| Formula | Space group | System | Method | Remark | Highest Γ-point phonon frequency [1/cm] | measured |
|---|---|---|---|---|---|---|
| tetragonal perovskite PbTiO3 | - | +1.5% uniaxial deformation along [100] | PBE | without LO-TO splitting | 754 | unstrained PbTiO3 (tetragonal perovskite, P4mm): highest zone-centre phonon = 626.8 cm⁻¹ (ceramic, 300 K, unpolarised Raman) |
| PbTiBr6 | R3 | - | PET-OMat-S+D3(BJ) (machine-learned potential) | without LO-TO splitting | 232 | - |
| ordered Ta0.5Nb0.5N | P-6m2 | - | PET-OMat-S (machine-learned potential) | without LO-TO splitting | 514 | - |
| wurtzite BP | - | -1.5% uniaxial deformation along [11-20] | GFN1-xTB (tight binding) | without LO-TO splitting | 804 | unstrained BP (zinc blende, F-43m): highest zone-centre phonon = 794 cm⁻¹ (300 K, Raman scattering) |
| ordered MoS1.25Se0.75 | P3m1 | -1% equibiaxial strain in (0001) | PBE+D3(BJ) | without LO-TO splitting | 464 | - |
| HgZnSSe | P3m1 | - | PBEsol | without LO-TO splitting | 273 | - |
| ordered PbS0.25Se0.75 | Pmm2 | - | rev-vdW-DF2 | without LO-TO splitting | 172 | - |
| GaFe3O6 | R3 | - | PET-OMat-S (machine-learned potential) | without LO-TO splitting | 627 | - |
| KBaZrNbO6 | F-43m | -0.8% equibiaxial strain in (001) | PBEsol | without LO-TO splitting | 855 | - |
| Ta2O5 | Cmmm | +1% uniaxial strain along [010] | LDA | without LO-TO splitting | 875 | - |
| ordered Hg0.5Cd0.5Se0.5Te0.5 | R3m | lattice parameters set to HgZnSeTe values | LDA | without LO-TO splitting | 206 | - |
| B2 W0.5Mo0.5 | - | - | optB88-vdW | without LO-TO splitting | 172 | - |
| hcp Al | P63/mmc | +1% biaxial strain in the (0001) plane | PET-OMat-S (machine-learned potential) | without LO-TO splitting | 283 | - |
| Mg2Cd2CaZnS6 | Cm | - | r2SCAN | without LO-TO splitting | 368 | - |
| Sr2ZrSnO6 | P4/m | - | MACE-MPA-0 (machine-learned potential) | without LO-TO splitting | 702 | - |
| rhombohedral Sb | R-3m | +2.25% biaxial strain in the (0001) plane, other dimensions held | PBEsol | without LO-TO splitting | 134 | unstrained Sb (rhombohedral beta-phase (grey arsenic type), R-3m): highest zone-centre phonon = 149.2 cm⁻¹ (Raman spectroscopy) |